DFT results

When Hf₃Zr₅S₄ [Cm, monoclinic] is calculated with optPBE-vdW, the calculated electronic band gap is 0.0 eV.

We ran DFT-r2SCAN on NbNi2Al [P4/mmm] and found that its basal-plane ρ_e-ph at 300 K is 10.30 μΩ-cm, its phonon contribution to the c-axis resistivity at 300 K is 14.78 μΩ-cm, its electron-phonon coupling parameter is 0.345 and its electronic mean free path ℓ at 300 K is 8.302 nm. In the lab, NbNi2Al (Fm-3m) shows an electron–phonon coupling constant of 0.52 (by McMillan's formula, McMillan formula).

When LiZnSbO₄ [I4̄, tetragonal] is calculated with HSE06+BSE, the electron–hole binding energy of the lowest direct excitonic state is 0.781 eV, the optical gap (lowest bright exciton) is 3.200 eV and the index of refraction at 589 nm (excitons included) is 1.937.

We ran DFT-r2SCAN on Al₄CS₂O₂ [Cmc2₁, orthorhombic] and found that its formation energy from the elements is -1.6 eV atom⁻¹.

When L12 HfPt₃ [Pm3̄m, cubic] is calculated with DFT-r2SCAN, the lowest optical phonon frequency at Γ (imaginary shown as negative) is 113.2 cm⁻¹.

When ZrSn2SSe5 [P3m1] is calculated with rVV10, the elastic stiffness constant C13 is 15.61 GPa, the elastic stiffness constant C33 is 35.51 GPa, the elastic stiffness constant C44 is 8.04 GPa and the Poisson's ratio from the Hill-averaged bulk and shear moduli is 0.276.

We ran optB86b-vdW on B2 FeAl (remark: doubtful: the cell isn't fully relaxed) and found that its near-Fermi-level density of states (DOS, window half-width ≈ 0.4 eV) is 1.190 states/eV per atom, its spin polarization around the Fermi energy is -57.23 % and its max. atomic spin moment m_s is 0.689 μB. As measured, it has an ordered moment of 0 μB (for Fe).

We ran DFT-r2SCAN on TaPt [P4/nmm] and found that its formation energy from the elements is -0.7 eV atom⁻¹.

We ran DFT-PBEsol on W₂RuPt [P4/mmm, tetragonal] (remark: without LO-TO splitting) and found that its highest-frequency Γ mode without LO–TO splitting is 215 cm⁻¹.

When In₅N₂PAs₂ [R3m, rhombohedral] (+2.4% (0001) biaxial strain, out-of-plane dimension fixed) is calculated with DFT-r2SCAN, the average nearest-neighbor distance ⟨d_NN⟩ is 2.391 angstrom, the shortest As–neighbor distance in the first coordination shell is 2.578 angstrom and the longest center-to-vertex distance in the As coordination polyhedron is 2.681 angstrom.

When ZnCdSn₃O₈ [Cm, monoclinic] (+1.5% uniaxial deformation along [010], cell otherwise fixed) is calculated with DFT-r2SCAN, the total energy per atom referenced to zero strain is 2.603 meV/atom and the uniaxial normal stress (compression negative) is 4.220 GPa.

We ran DFT-r2SCAN on Ba₃Sc₄O₉ [R3̄, rhombohedral] and found that its mean atomic volume is 14 A^3/atom.